Simulation summary

We ran r2SCAN0 on trigonal Cs2SiF6 (P-3m1, No. 164) and found that its formation energy is -3.50 eV per atom. Experimentally, Cs2SiF6 (Fm-3m) has a formation enthalpy of -2801 kJ/mol (298 K).

When Mn2Rh4PtAlB2 (P2/m) is calculated with r²SCAN, the formation energy is -0.66 eV per atom.

When monoclinic Ca3NiMn6O16 (Cm, No. 8) is calculated with r²SCAN, the formation energy is -2.31 eV per atom.

We ran r²SCAN on CsTmZnSe3 (Cmcm) and found that its formation energy is -1.66 eV per atom.

When monoclinic Tl2CuBeCl6 (P21/m, No. 11) is calculated with r2SCAN+rVV10, the formation energy is -1.25 eV per atom.

We ran r2SCAN+U on tetragonal VO2 (I4/mmm, No. 139) and found that its formation energy is -2.29 eV per atom. Measurements on VO2 (P21/c) find a formation enthalpy of -172 kcal/mol (298 K).

We ran r2SCAN+rVV10 on orthorhombic KBiThS4 (Pmc21, No. 26) and found that its formation energy is -1.50 eV per atom.

When cubic K2NaMoF6 (Fm-3m, No. 225) is calculated with r²SCAN, the formation energy is -2.93 eV per atom.

We ran r²SCAN on ScAu2 (I4/mmm) (no spin) and found that its formation energy is -0.87 eV per atom. Experimentally, ScAu2 (I4/mmm) has a formation enthalpy of -250.2 kJ/mol (high-temperature direct synthesis calorimetry).

When tetragonal ThScSi (I4/mmm, No. 139) is calculated with r²SCAN, the formation energy is -0.64 eV per atom.

When BaYbSn (Pnma) is calculated with GGA-PBE, the formation energy is -0.63 eV per atom.

We ran GGA-PBE on tetragonal ScTi2VZn2 (P4/mmm, No. 123) and found that its formation energy is -0.17 eV per atom.

When rhombohedral U2AsP (R-3m, No. 166) is calculated with r²SCAN, the formation energy is -1.27 eV per atom.

When MnV2O5 (Cmcm) is calculated with r2SCAN+U, the formation energy is -2.37 eV per atom.

When Ta4V3 (P6/mmm) is calculated with r²SCAN, the formation energy is -0.04 eV per atom.

We ran GGA-PBE on monoclinic KSbO2 (C2/c, No. 15) and found that its formation energy is -1.50 eV per atom.